DFT results

[PBEsol] orthorhombic YNiGe3 in Cmmm, no. 65: longitudinal sound speed = 5.36 km s⁻¹, transverse sound velocity = 3.14 km s⁻¹, Debye temp. = 398 K [experimental value: Debye temperature 236 K (from the heat capacity, on a single crystal)]
[optB86b-vdW] tetragonal barium manganese arsenide in I4/mmm, no. 139: longitudinal sound speed = 4.00 km s⁻¹, transverse sound velocity = 2.33 km s⁻¹, Debye temp. = 275 K [experimental value: Debye temperature 246 K (tetragonal ThCr2Si2-type, calorimetric, low-temperature heat capacity)]
[BEEF-vdW] ZrSiS in P4/nmm: longitudinal sound speed = 6.99 km s⁻¹, transverse sound velocity = 4.22 km s⁻¹, Debye temp. = 533 K
[AM05] orthorhombic LuCoC2 in Amm2, no. 38: longitudinal sound speed = 5.90 km s⁻¹, transverse sound velocity = 3.37 km s⁻¹, Debye temp. = 495 K [experimental value: Debye temperature 444 K (orthorhombic CeNiC2-type, calorimetric, low temperature specific heat)]
[revTPSS] rhombohedral KAl3(SO4)2(OH)6 in R-3m, no. 166: longitudinal sound speed = 6.45 km s⁻¹, transverse sound velocity = 4.08 km s⁻¹, Debye temp. = 611 K
[OFR2] pyrite-type nickel diselenide: longitudinal sound speed = 4.87 km s⁻¹, transverse sound velocity = 2.52 km s⁻¹, Debye temp. = 328 K [experimental value: Debye temperature 297 K (calorimetric)]
[BLYP] LiAlO2 in P41212: longitudinal sound speed = 8.11 km s⁻¹, transverse sound velocity = 4.71 km s⁻¹, Debye temp. = 701 K [experimental value: LiAlO2 (phase not stated): Debye temperature 676 K (calorimetric, low-temperature heat capacity)]
[r²SCAN] hexagonal EuIn2As2 in P6_3/mmc, no. 194: longitudinal sound speed = 3.84 km s⁻¹, transverse sound velocity = 2.24 km s⁻¹, Debye temp. = 244 K